Computed values

Formula, Space group, System, Functional, Remark, Result, measured
cubic Cs4SeS4, "P-43m, cubic", (111)-plane biaxial strain: +1.5%, PET-MAD-S 1.6 (machine-learned potential), -, average volume per atom 38.4 Å3/atom, -
hexagonal WS2 (tungsten disulfide), "P6_3/mmc, hexagonal", "under biaxial strain of +2.4% in the (0001) plane, other dimensions fixed", PBE+D3(BJ), -, mean nearest-neighbour (NN) spacing 2.424 Å; shortest S–neighbor distance in the first coordination shell 2.424 Å; distance from sulfur to the furthest atom in its first coordination sphere 2.424 Å, -
monoclinic SnPtS2Se2, "Pm, monoclinic", under uniaxial strain of -1.2% in the [010] direction, PBE+D3(BJ), -, calculated VBM–CBM gap 0.00 eV, -
hexagonal AgIn, "P-6m2, hexagonal", (11-20)-plane biaxial strain: +1%, LDA (VWN), -, density of electronic states g(E) within roughly 0.2 eV on either side of the Fermi level 0.283 states/eV per atom; average Fermi velocity 11.46 10⁵ m/s, -
tetragonal CoNi2Al6, "I4/mmm, tetragonal", -, DFT (PBEsol), -, average volume per atom 14.9 Å3/atom, -
copper(I) bromide-IV, -, (001)-plane biaxial strain: +0.75%, PBE+D3(BJ), doubtful: the cell may not be fully relaxed, lowest Γ-point phonon frequency excluding acoustic modes (imaginary reported as negative) 59.69 cm⁻¹; average high-frequency dielectric constant 5.523; mean long-wavelength refractive index 2.350, "unstrained CuBr (F-43m): electronic permittivity = 4, refractive index = 2.116 (at 589 nm)"
1T-vanadium ditelluride, "P-3m1, trigonal", under uniaxial strain of +2% in the [0001] direction, PBE+D3(BJ), -, magnetic moment 0.24 Bohr magnetons per atom, -
tetragonal NbVO4, "I4_1md, tetragonal", under uniaxial strain of -3% in the [001] direction, DFT (PBEsol), -, mean strain normal to the load axis 0.891 %, -